First-principles data

compound; space group; system; measured; theory; remark; result
HfTaC2; P4/nmm; 2 + 2 superlattice; HfTaC2 (alloy, Fm-3m): Young's modulus = 523.8 GPa; GGA-PBEsol; -; "DOS within ~0.4 eV of E_F 0.247 states/eV per atom; Hill-averaged shear modulus G_H 221.9 GPa; Hill-averaged Young's modulus 532.2 GPa; ν_H 0.199; longitudinal wave speed c_L in a polycrystal 6.540 km s⁻¹; transverse acoustic velocity v_T in polycrystalline form 4.009 km s⁻¹"
Ag2CuIn; I-4m2; on the lattice of Ag2CuAl; -; r²SCAN; -; "DOS within ~0.2 eV of E_F 0.281 states/eV per atom; Drude plasma energy ħω_p averaged over directions 8.819 eV; intraband plasma energy for polarisation parallel to the basal plane 9.069 eV; bare c-axis plasma frequency ω_p,c 8.297 eV; ⟨ρλ⟩ (orientational average) 8.523 10⁻¹⁶ Ω m²; (ρλ)_ab 8.215 10⁻¹⁶ Ω m²"
Heusler LiNi2Sn; -; -; -; vdW-DF-cx; -; enthalpy of formation -0.2 eV per atom
ScGaN2; P3m1; +1% biaxial strain in the (0001) plane; -; GGA-PBE; -; electron band mass 0.20 m_e
TiCu2Al; P4mm; -; TiCu2Al (Fm-3m): volume = 13.66 Å³/atom (diffraction); LDA; -; volume per atom 13 Å3/atom
MgZnSSe; Pmm2; +2.4% biaxial strain in the (010) plane; -; GGA-PBE; -; computed VBM–CBM gap 1.8 eV
NaCl-type ZrB; -; on the lattice of ZrC; -; TPSS; -; "DOS within ~0.2 eV of E_F 0.522 states/eV per atom; average electron speed at the Fermi level 6.896 10⁵ m/s"
graphite (C); P63/mmc; +1.2% biaxial strain in the (0001) plane; unstrained C (P63/mmc): volume = 8.82 Å³/atom (diffraction); GFN1-xTB (tight binding); -; volume per atom 9 Å3/atom
AgCuSn3; P3m1; -; -; r²SCAN; -; volume per atom 23 Å3/atom
KNa; Pm-3m; -; -; GGA-PBE; -; K_0 5 GPa
tetragonal PbTiO3; P4mm; -; -; GGA-PBE; -; computed direct band gap 2.407 eV
antifluorite Mg2Ge; Fm-3m; -; Debye temperature = 492 K (from elastic constants measured by sound velocities at 80-300 K); GGA-PBEsol; -; "ν_H 0.179; longitudinal wave speed c_L in a polycrystal 5.969 km s⁻¹; transverse acoustic velocity v_T in polycrystalline form 3.734 km s⁻¹; Debye temperature from elastic constants 440.8 K"
InAlP2; R-3m; -; -; GGA-PBEsol; -; "ρ_ab (phonon-limited, 300 K) 53.84 uOhm cm; phonon contribution to the c-axis resistivity at room temperature 38.24 uOhm cm; λ_e-ph 1.116; electronic MFP λ_e (T = 300 K) 2.833 nm"
zinc-blende ZnS; F-43m; at 10 GPa; ZnS (cubic, F-43m) at ambient pressure: band gap = 3.8 eV (single crystal); HSE06@PBE; -; computed direct band gap 3.954 eV
antifluorite Na2Se; Fm-3m; -1% biaxial strain in the (110) plane; unstrained Na2Se (Fm-3m): volume = 26.31 Å³/atom (diffraction); GGA-PBEsol; -; volume per atom 26 Å3/atom
LaSCl; P4/nmm; -; LaSCl (Pbcm): volume = 28.01 Å³/atom (diffraction); GGA-PBEsol; -; volume per atom 26 Å3/atom
BN; P-6m2; at 3 GPa; BN (F-43m) at ambient pressure: volume = 5.91 Å³/atom (diffraction); rev-vdW-DF2; -; volume per atom 8 Å3/atom
wurtzite SiC; -; -2.25% biaxial strain in the (10-10) plane, other dimensions held; -; GGA-PBEsol; -; "avg. NN distance r_NN 1.855 Å; minimum first-shell coordination distance d_min of C 1.855 Å; longest C bond length in the first coordination shell 1.865 Å"
rock-salt BaTe; Fm-3m; -; -; PBE0@PBE; -; computed VBM–CBM gap 2.9 eV
Na4Mg3ZnAs4; I-42m; -; -; LDA; -; volume per atom 21 Å3/atom
rock-salt CsF; -; -; bulk modulus = 23.5 GPa (rock-salt); GGA-PBEsol; -; K_0 26 GPa
TiNbC2; I41/amd; -; -; GGA-PBEsol; without LO-TO splitting; highest phonon wavenumber at q = 0 (without LO–TO splitting) 634 cm⁻¹
ZnSiN2; R3m; -; ZnSiN2 (Pna21): refractive index = 2.179 (film, at 676.4 nm, in the basal plane, TE min guided mode, assumed to be n_x); GGA-PBEsol; doubtful; "one-third of the trace of the high-frequency dielectric tensor 6.056; mean long-wavelength refractive index 2.461"
chalcopyrite-type LiPN2; -; at 20 GPa; -; r²SCAN; -; computed VBM–CBM gap 4.2 eV
Ga2AlPSb2; I-4m2; -; -; PET-OMat-S (machine-learned potential); -; volume per atom 27 Å3/atom
YGaN2; P3m1; -; -; LDA; doubtful; hole effective mass m_h* harmonically averaged over directions 6.706 m_e
CdZnTe2; P-4m2; -; -; LDA; -; volume per atom 30 Å3/atom
HfVB2; P4/mmm; -; -; SevenNet-0 (machine-learned potential); -; lowest q = 0 optical phonon frequency ν_opt (minus sign if imaginary) 103.8 cm⁻¹
GaAlN2; P4/mmm; +2.4% biaxial strain in the (001) plane; -; GGA-PBEsol; -; "Hill-averaged shear modulus G_H 167.3 GPa; Hill-averaged Young's modulus 399.8 GPa; stiffness matrix element C11 452.4 GPa; stiffness matrix element C12 -8.39 GPa; stiffness matrix element C13 169.4 GPa"
half-Heusler TiCoSb; F-43m; +2.4% biaxial strain in the (001) plane; -; WC; -; volume per atom 17 Å3/atom
Ge2SiC; P-4m2; -; -; r²SCAN+rVV10; -; DOS within ~0.2 eV of E_F 0.043 states/eV per atom
Al2ScInN4; R-3m; -; -; GGA-PBEsol; -; Debye temperature from elastic constants 787.8 K